Benchmark for LaP3O9 (C2221)

Volume: calculated: r2SCAN+rVV10 13.77 Å³/atom; SevenNet-l3i5 (machine-learned potential) 14.41 Å³/atom; GGA-PBEsol 13.92 Å³/atom; r2SCAN0 13.87 Å³/atom; HSE06 hybrid DFT 14.13 Å³/atom; r2SCAN meta-GGA 14.02 Å³/atom | lab: 13.90 Å³/atom (diffraction)